HSE06 predicts that a substitutional titanium impurity at the scandium site (Ti(Sc)) (site 3 of 4) in YSc4InN6 (space group P3m1) (substitution level 1/12) has a calculated largest energy gap near the Fermi level of 1.106 eV and a calculated HOMO-LUMO energy gap ΔE_HL of 0.000 eV. r2SCAN+D3(BJ) gives a substitutional zirconium impurity at the titanium site (Zr(Ti)) in titanium dichloride (space group Fmm2) (substitution level 1/12) a calculated largest energy gap near the Fermi level of 0.891 eV and a calculated HOMO-LUMO energy gap ΔE_HL of 0.891 eV. Experimentally, undoped GeO2 (rutile, P42/mnm) has a band gap of 4.68 eV (10 K, optical absorption). TM predicts that a substitutional gold impurity at the germanium site (Au(Ge)) in alpha-PbO2-type germanium dioxide (substitution level 1/16) (remark: doubtful) has a calculated largest energy gap near the Fermi level of 1.140 eV. Measurements on undoped ZnS (6H, P63mc) find a band gap of 3.84 eV. HSE06 gives a substitutional germanium impurity at the sulfur site (Ge(S)) (site 1 of 3) in 6H-zinc sulfide (substitution level 1/24) (remark: doubtful) a calculated largest energy gap near the Fermi level of 1.143 eV, a net spin magnetisation per cell of 0.500 Bohr magnetons and a maximum local spin moment of 0.153 Bohr magnetons.